LaBiRuAlO6 (space group R3) | r²SCAN | formation energy -2.30 eV per atom
MgYAuGa (space group F-43m) | LDA | volume 19.2 Å3/atom
Cs2Rb6Te3Se (space group Fmm2, No. 42) | SevenNet-0 (machine-learned potential) | polycrystalline shear modulus in the Voigt-Reuss-Hill approximation 4.48 GPa | E_Hill 11.82 GPa | max. Γ phonon freq. (computed cell) 72.48 cm-1 | E_mix (ref. CsRb3Te2 and CsRb3Se2, both P-4m2) 5.247 meV atom⁻¹ | VRH Poisson's ratio 0.319 | aggregate compressional wave velocity V_P 2.276 km s⁻¹
Ti2PdSb3 (space group P-4m2, No. 115) | HSE | theoretical band gap 0.00 eV
AuPd (space group Pmma, No. 51), lattice fixed to that of AuAg | PBEsol+DMFT | theoretical band gap 0.00 eV
MgI2 (magnesium iodide) (space group R-3m, No. 166) | r²SCAN+D3(BJ) | volume 34.4 Å3/atom; vs expt.: MgI2 (P-3m1): volume 34.18 Å³/atom (150 K, diffraction)
Mg2Al2O5 (space group Ima2, No. 46) | GGA-PBEsol | volume 9.7 Å3/atom
RbLi2F3 (space group Immm, No. 71) | r²SCAN | low-frequency dielectric constant 7.6